compound	space group	case	theory	remark	top zone-centre optical mode [cm-1]	experimental value
AgInSTe	I2_12_12_1	-	MACE-MPA-0 (machine-learned potential)	without LO-TO splitting	265	-
marcasite FeS2	Pnnm	-0.75% biaxial strain in the (001) plane	DFT-PBEsol	without LO-TO splitting	491	unstrained FeS2 (Pnnm): highest zone-centre phonon = 455 cm⁻¹ (Raman scattering)
SnRuGe	F-43m	-	PET-OMat-S (machine-learned potential)	without LO-TO splitting	170	-
Sr2SiN2F2	P-3m1	-	DFT-PBEsol	without LO-TO splitting	1270	-